DFT results

| formula | space group | case | experimental value | method | remark | result |
|---|---|---|---|---|---|---|
| demicheleite-(I) (bismuth thioiodide) | - | neutral vacancy on the Bi sublattice, 24-atom simulation cell | - | PBE | - | total magnetization of the cell 1 Bohr magnetons; largest local magnetic moment (spin contribution) 0.062 Bohr magnetons |
| breithauptite (nickel monoantimonide) | - | (112̄0) surface, thickness t = 7.8 Å | - | PBE | - | DOS within ~0.4 eV of EF 0.653 states/eV per atom |
| GaAlNAs | P3m1 | (11-20) surface, 5.3 Å film | - | PBE | - | ionization energy 5.0 eV |
| BiIn₃O₆ | R3 | In-site Mo (site 1 of 3), substituted fraction x = 1/9 | - | PBEsol | - | energy of substitution 0.9 eV |
| Bi₃SbTe₆ | Pm | 2D form, thickness of 2 layers | - | r2SCAN+D3(BJ) | - | cleavage energy 0.3 J/m^2 |
| ReSTe | F-43m | - | - | r2SCAN+SOC | doubtful: it includes the strain energy of another functional's geometry | formation energy -0.4 eV per atom |
| ordered Hf₀.₅Ti₀.₅O₂ (001) surface | P2/c | thickness t = 10.2 Å | - | revPBE | - | CBM depth below vacuum 3.8 eV |
| TiMoN (110) surface | I4₁md | thickness t = 5.9 Å | - | r2SCAN+D3(BJ) | - | DOS within ~0.2 eV of EF 0.857 states/eV per atom |
| β-indium(II) selenide | - | - | InSe (phase not stated): formation enthalpy -28.2 kcal/mol, or -0.611 eV/atom (298 K, combustion calorimetry) | PBE+D3(BJ) | - | formation energy -0.5 eV per atom |
| ordered Sn₀.₅Si₀.₅O₂ | P4̄2₁m | neutral vacancy on the O sublattice (3-fold site), 24-atom simulation cell | - | HSE06 | - | theoretical widest band gap in the vicinity of the Fermi level 2.913 eV; theoretical occupied-unoccupied gap 2.913 eV |
| 1T-chromium ditelluride | P3̄m1 | 2D form, thickness of 2 layers | - | vdW-DF-C09 | - | magnetization M 0.8 Bohr magnetons per atom |
| GaAlO₃ | R32 | neutral vacancy on the Ga sublattice, 40-atom simulation cell, with respect to the elemental phases | - | PBEsol | doubtful: it includes the strain energy of another functional's geometry | energy of formation 9.2 eV |
| tetragonal lanthanum oxide fluoride | - | neutral vacancy on the F sublattice, 24-atom simulation cell, with respect to the elemental phases | - | SevenNet-0+D3(BJ) (machine-learned potential) | - | energy of formation 6.2 eV |
| LaCu₂InO₄ (010) surface | C2/m | thickness t = 9.1 Å | - | r2SCAN | - | surface formation energy 0.7 J/m^2 |
| cadmium dichloride | R3̄m | 2D form, thickness of 3 layers | - | r2SCAN+D3(BJ) | - | average nearest-neighbor distance ⟨dNN⟩ 2.643 Å; vertical distance between the top and bottom atoms 14.59 Å; average interlayer spacing 5.849 Å |
| Pb₆Te₂SeS₃ | C2/m | - | - | PBE | doubtful: it includes the strain energy of another functional's geometry | formation energy -0.5 eV per atom |
| Mg₂BiSb₃O₁₂ | Cmm2 | neutral vacancy on the Mg sublattice (site 1 of 2), 36-atom simulation cell, with respect to the elemental phases | - | r2SCAN+D3(BJ)-ATM | - | energy of formation 10.8 eV |
| SnSi₂Ge₃ (010) surface | Imm2 | 18.4 Å slab, dangling bonds saturated with H | - | HSE06@PBE | - | CBM depth below vacuum 3.5 eV |
| AgTe3 | Im-3m | - | - | PBEsol | doubtful | DOS within ~0.4 eV of EF 0.427 states/eV per atom |
| Al2PAs | P-4m2 | - | - | PBE | - | theoretical widest band gap in the vicinity of the Fermi level 1.242 eV; theoretical occupied-unoccupied gap 1.242 eV |
| ZrSSe | P3m1 | 2D form, thickness of 2 layers | - | PBE+D3(BJ) | - | ionization energy 5.8 eV |
| hexagonal InGaO₃ (101̄0) surface | - | thickness t = 5.8 Å | - | PBE+D3(BJ) | - | ionization energy 6.2 eV |
| hexagonal rhenium diboride | - | - | a = 2.899, c = 7.475 Å (powder, 300 K, X-ray diffraction), density 12.669 g/cm³ (X-ray) | PBEsol | - | lattice parameter a 2.891 Å; cell length c 7.451 Å; ρ_calc 12.79 g/cm³; average nearest-neighbor distance ⟨dNN⟩ 1.952 Å; minimum distance between any two atoms 1.817 Å |
| MgZn₂O₃ | P1 | - | MgZn2O3 (alloy, P63mc): band gap 3.99 eV (film, optical transmission) | HSE06@PBE | - | theoretical widest band gap in the vicinity of the Fermi level 3.167 eV; theoretical occupied-unoccupied gap 3.167 eV |
| BiSbSe3 | R3m | sheet, 3 layers | - | PBE+D3(BJ) | - | cleavage energy 0.4 J/m^2 |
| CsMn₂P₂ (101) surface | I4/mmm | thickness t = 11.1 Å | - | PBE | - | E_vac − EF 3.7 eV |
| PtAuIn4 | R-3m | neutral Au vacancy, 24-atom cell, from the pure elements | - | PBE | doubtful: it includes the strain energy of another functional's geometry | energy of formation 0.9 eV |
| rock-salt carborundum (001) surface | Fm3̄m | thickness t = 12.2 Å | SiC (hexagonal, P63mc): mean surface energy 3 J/m² | non-SCC DFTB (tight binding) | - | surface formation energy 0.9 J/m^2 |
| TiTaAl6 | Cmmm | neutral Ti vacancy, 32-atom cell, from the pure elements | - | PBEsol | - | energy of formation 2.3 eV |
| zinc-blende gallium monophosphide | F4̄3m | - | band gap 2.26 eV (zinc blende, indirect) | HSEsol | - | theoretical band gap Eg 2.3 eV |
| hexagonal diamond elemental tin (0001) surface | - | 15.4 Å slab, dangling bonds saturated with H | bulk Sn (α (gray tin), Fd-3m): band gap 0.0 eV (zero-gap) | PBE+D3 | - | theoretical band gap Eg 0.0 eV |
| ordered Zr₀.₅Ti₀.₅Si₂ (110) surface | C2/m | thickness t = 10.5 Å | - | PBEsol | - | DOS within ~0.2 eV of EF 0.411 states/eV per atom |